{"compound": "CsInBrF2", "space_group": "Imm2", "method": "DFT-PBE", "remark": "doubtful", "mean electron mass [electron masses]": 0.64}
{"compound": "GePb", "space_group": "P63mc", "method": "DFT-PBEsol", "volume [Å³ per atom]": 31.3}
{"compound": "h-BN", "method": "DFT-PBE", "calculated smallest direct gap [eV]": 3.566, "observed": "BN (hexagonal (layered), P63/mmc): smallest direct gap 6.42 eV (film, 300 K, photocurrent excitation spectroscopy)"}
{"compound": "NbWMo2Ge8", "space_group": "Pmmm", "system": "-1% uniaxial strain along [100]", "method": "MACE-MPA-0 (machine-learned potential)", "volume [Å³ per atom]": 15.7}